DFT results

maricite-type AgMgVO4 was studied in HSE06, where its net magnetic moment equals 0.00 μB/atom.
MgAgAl (No. 38) was studied in r²SCAN, where its density equals 4.86 g/cm³, its energy above competing phases equals 23 meV/atom, its cohesive energy equals 2.86 eV/atom and its states at Fermi level equals 0.25 per eV per atom.
Within r²SCAN, Tb3InC (Pm-3m) (remark: 4f moments left out) is found to have a net magnetic moment of 0.00 μB/atom.
The (112) surface of Ir2Si (Pnma) was studied in PBEsol, where its work function equals 5.03 eV.
silicon monoselenide (No. 36) was studied in r²SCAN, where its shear modulus equals 16 GPa and its Young's modulus equals 38 GPa.
Within r²SCAN, Ca3In2O6 (No. 26) is found to have a net magnetic moment of 0.00 μB/atom.
mullite-type Bi2Ga4O9 was studied in HSE06 with spin-orbit coupling where it matters, over all directions, where its mean electron effective mass equals 0.73 m_e.
CeNi2Si3 (No. 139) was studied in PBEsol, where its volume equals 15.1 Å³/atom.
a Sc3PTe3(001) slab (No. 11) was studied in r²SCAN, where its adsorption energy of whole H2O in r2SCAN equals -0.86 eV.
Within band alignment in G0W0 (on r2SCAN's bands), the (0001) surface of Ba3V2O8 (R-3m) is found to have an ionisation energy by G0W0 at the most stable face of 5.86 eV and an electron affinity by G0W0 at the most stable face of -0.30 eV.
A neutral O vacancy in HfGeO4 (I41/amd) was studied in HSE06, where its change of the net moment by a vacancy equals 0.00 μB.
Sr2Ge2Bi (P4/mbm) was studied in r²SCAN, where its net magnetic moment equals 0.00 μB/atom.
CsCl-type GdZn was studied in r²SCAN, where its formation energy equals -0.35 eV/atom.
Within r²SCAN, a TbNb2Al4(001) slab (No. 139) is found to have a surface energy of 1.92 J/m2.
Ca3Al2O6 (R-3) was studied in a hybrid's calculation of manganese's light (HSE06 ΔSCF on r2SCAN+U's structure, scaled to measurement), where its energy of Mn²⁺'s emission equals 1.72 eV.
a Sb2AsTe(11-23) slab (No. 166) was studied in r2SCAN+rVV10, where its work function equals 4.37 eV.
a CuNiMnO4(001) slab (No. 74) was studied in r2SCAN+U, where its ionization energy equals 5.83 eV.
Within r2SCAN+U, BaNi4O8 (P-1) is found to have a largest atomic moment of 0.94 μB, a magnetisation of 0.00 T and a lead of parallel spins over the best other order of -1 meV per magnetic atom.
Within r2SCAN+rVV10, Cs5Ga3Se7 (No. 12) is found to have a calculated band gap of 2.61 eV.
The (310) surface of Cd4BeTe5 (I-4) was studied in r2SCAN+rVV10, where its surface energy equals 0.50 J/m2.
PbB2Se4 (No. 14) was studied in r²SCAN, where its calculated band gap equals 1.42 eV.
Within r²SCAN, β-zinc oxalate is found to have a density of 3.51 g/cm³, an energy above competing phases of 81 meV/atom and a cohesive energy of 5.32 eV/atom.
YMoN2 (Pnma) was studied in r²SCAN, where its volume equals 12.0 Å³/atom.
Within r2SCAN+rVV10, MgZn4Te5 (P3m1) is found to have a flatness of the equilibrium shape of 1.
Within r²SCAN, a Ta2Ni3Ge(21-30) slab (No. 194) is found to have a surface energy of 2.51 J/m2.
Within r²SCAN, InGa11Si36C36N12 (No. 8) is found to have a density of 4.08 g/cm³, an energy above competing phases of 63 meV/atom and a cohesive energy of 5.94 eV/atom.
Within r²SCAN, PtGe15Te8Se8 (No. 1) is found to have a density of 5.92 g/cm³, an energy above competing phases of 121 meV/atom and a cohesive energy of 3.27 eV/atom.
Within r²SCAN, Mn3SiC (No. 166) is found to have a formation energy of -0.08 eV/atom.
scandium disilicide (No. 63) was studied in r²SCAN, where its density equals 3.33 g/cm³, its cohesive energy equals 4.96 eV/atom and its states at Fermi level equals 0.346 per eV per atom.
ZnCN2 (I-42d) was studied in r2SCAN+rVV10, where its formation energy equals -0.17 eV/atom.
ordered Mg0.25Hg0.75Te (No. 215) was studied in HSE06, where its calculated least direct gap equals 0.77 eV.
Within r2SCAN+rVV10, potassium bismuth sulfide (No. 166) is found to have a volume of 26.8 Å³/atom. When it is measured, the volume is 27.18 Å³/atom (293 K, diffraction).